First-principles data

| crystal | symmetry | system | observed | functional | remark | result |
|---|---|---|---|---|---|---|
| ZrPtSi | Pnma, #62 | - | volume = 16.17 Å³/atom (295 K, diffraction) | DFT (PBE) | - | volume 16.6 Å³/atom |
| aluminum nitride | - | free-standing 2D crystal | - | DFT (PBEsol) | - | valence band maximum below the vacuum level 5.42 eV |
| GeSi3O8 | Pmmm | +1.5% shear strain between [001] and [100] | - | DFT (PBEsol) | without LO-TO splitting | top zone-centre optical mode 913 cm⁻¹ |
| Rb<sub>2</sub>Na<sub>3</sub>FeO<sub>4</sub> | Ibam, #72 | - | - | PBE+U | - | ΔH<sub>f</sub> -1.55 eV atom⁻¹ |
| alpha-calcium hydride | - | -2.4% equibiaxial strain in (010) | CaH2 (Pnma): a = 5.925, b = 3.581, c = 6.776 Å (diffraction, on the paper's own axes); unstrained CaH2 (orthorhombic, Pnma): density = 1.9 g/cm³ (calculated from unit cell) | DFT (PBE) | - | lattice constant a 5.760 Å; length of lattice vector b 3.622 Å; length of lattice vector c 6.603 Å; theoretical density 2.030 g/cm³; average nearest-neighbor distance 2.259 Å; smallest first-neighbour distance of calcium 2.216 Å |
| rhombohedral KO<sub>3</sub>I | R3m, #160 | - | - | r2SCAN meta-GGA | - | average electron effective mass 0.46 m_e |
| MgZn<sub>2</sub>O<sub>3</sub> | P3m1, #156 | -1.5% equibiaxial strain in (10-10) | MgZn2O3 (alloy, P63mc): band gap = 3.99 eV (film, optical transmission) | HSE06@PBE | - | calculated bandgap 2.88 eV |
| Y<sub>2</sub>Sc<sub>4</sub>InN<sub>7</sub> | I4mm, #107 | +1.5% [100]/[001] shear strain | - | DFT (PBEsol) | - | average nearest-neighbor distance 2.220 Å; smallest first-neighbour distance of scandium 2.138 Å; largest Sc–ligand distance in the first coordination shell 2.447 Å |
| PZT 50/50 | P4mm, #99 | -2% equibiaxial strain in (100) | - | rev-vdW-DF2 | doubtful | average electron effective mass 0.43 m_e |
| Cd<sub>6</sub>SSe<sub>5</sub> | P3m1, #156 | - | - | LAK | doubtful: it includes the strain energy of another functional's geometry | ΔH<sub>f</sub> -0.84 eV atom⁻¹ |
| CaCu5-type LaNi5 | P6/mmm | - | - | DFT-LDA | - | mean density of states in a window of roughly ±0.2 eV centred on E<sub>F</sub> 1.191 states/eV per atom; maximum local spin moment 0.003 μB |
| MnFeCo | Fmm2, #42 | - | - | MACE-MPA-0 (machine-learned potential) | - | volume 11.2 Å³/atom |
| antimony(III) fluoride | Fm-3m, #225 | - | SbF3 (Ama2): volume = 16.76 Å³/atom (diffraction) | DFT-LDA | - | volume 10.5 Å³/atom |
| TiIrSi<sub>2</sub> | Pmc2<sub>1</sub>, #26 | - | - | LDA+SOC | doubtful: the average over energy may be far from the value at the Fermi level itself, and can even change the other way | mean density of states in a window of roughly ±0.2 eV centred on E<sub>F</sub> 0.621 states/eV per atom |
| Ag<sub>7</sub>MnAs<sub>4</sub> | P-42m, #111 | - | - | DFT (PBE) | - | mean density of states in a window of roughly ±0.4 eV centred on E<sub>F</sub> 0.336 states/eV per atom; near-E<sub>F</sub> spin polarization 21.00 %; maximum local spin moment 3.197 μB |
| RuFe<sub>3</sub>C<sub>4</sub> | R3, #146 | -0.75% equibiaxial strain in (11-20) | - | AM05 | doubtful: the gap is so narrow that the bands may be inverted | hole effective mass (harmonic mean over directions) 1.853 m_e |
| AgScTe<sub>2</sub> | P4/mmm, #123 | external pressure of 1 GPa | - | MS2 | doubtful: it includes the strain energy of another functional's geometry | enthalpy relative to the P-4m2 phase -94.76 meV per atom |
| Ta2MoCo9 | R3m | +1.6% biaxial strain in the (0001) plane | - | EAM (force field) | - | volume 12.4 Å³/atom |
| In4P2AsSb | R3m | - | - | PBE+D3(BJ) | doubtful: it includes the strain energy of another functional's geometry | ΔH<sub>f</sub> -0.11 eV atom⁻¹ |
| MoAsI | R3m, #160 | +1% axial strain in the [1-100] direction | - | DFT-LDA | - | volume 21.3 Å³/atom |
| W2SSeTe2 | P3m1 | +1.5% (0001) biaxial strain | - | SevenNet-0+D3(BJ) (machine-learned potential) | without LO-TO splitting | top zone-centre optical mode 318 cm⁻¹ |
| Mn<sub>2</sub>GeMoO<sub>7</sub> | Cm, #8 | -3% equibiaxial strain in (001) | - | PBE+U | - | magnetic moment 0.91 μB/atom |
| hexagonal perovskite cesium magnesium trichloride | - | +1% equibiaxial strain in (0001) | - | DFT-LDA | - | average electron effective mass 0.34 m_e |
| BiRuFe<sub>2</sub>O<sub>6</sub> | R3, #146 | - | - | PET-OMat-S (machine-learned potential) | without LO-TO splitting | top zone-centre optical mode 517 cm⁻¹ |
| NaCaNbBiO<sub>6</sub> | F-43m, #216 | - | - | r2SCAN meta-GGA | - | ΔH<sub>f</sub> -2.21 eV atom⁻¹ |
| Ti<sub>3</sub>V<sub>2</sub>N<sub>5</sub> | R-3m, #166 | +1% axial strain in the [0001] direction | - | PET-OMAD-S (machine-learned potential) | - | volume 9.0 Å³/atom |
| Nb3Te4 | P63/m | +0.5% biaxial strain in the (0001) plane | unstrained Nb3Te4 (Nb3Te4 type, P63/m): band gap = 0 eV (a metal, no gap) | DFT (PBEsol) | - | calculated bandgap 0.00 eV |
| WC-type molybdenum phosphide | - | - | highest zone-centre phonon = 409 cm⁻¹ (single crystal, Raman at room temperature) | SevenNet-l3i5 (machine-learned potential) | without LO-TO splitting | top zone-centre optical mode 370 cm⁻¹ |
| hexagonal close-packed rhenium | - | - | density = 21.04 g/cm³ (hexagonal, 293 K), a = 2.761, c = 4.458 Å (298 K, X-ray diffraction) | DFT (PBE) | - | theoretical density 20.71 g/cm³; average nearest-neighbor distance 2.754 Å; lattice constant a 2.774 Å; length of lattice vector c 4.481 Å; ⟨d<sub>NN</sub>⟩ (Re site, 12-fold coordination) 2.764 Å |
| LiAu2Sb2 | I4/mmm | - | - | DFT-LDA | - | volume 23.7 Å³/atom |
| MoSi<sub>7</sub>C<sub>8</sub> | R3m, #160 | +1% axial strain in the [0001] direction | - | DFT (PBEsol) | - | mean density of states in a window of roughly ±0.4 eV centred on E<sub>F</sub> 0.124 states/eV per atom; strain energy per atom 1.673 meV per atom; σ<sub>uniaxial</sub> (tensile > 0) 5.027 GPa |
| Ca<sub>2</sub>TiPtO<sub>6</sub> | C2/m, #12 | +1% (010) biaxial strain, out-of-plane dimension fixed | - | DFT (PBEsol) | - | average nearest-neighbor distance 2.058 Å; smallest first-neighbour distance of titanium 1.943 Å; largest Ti–ligand distance in the first coordination shell 2.016 Å |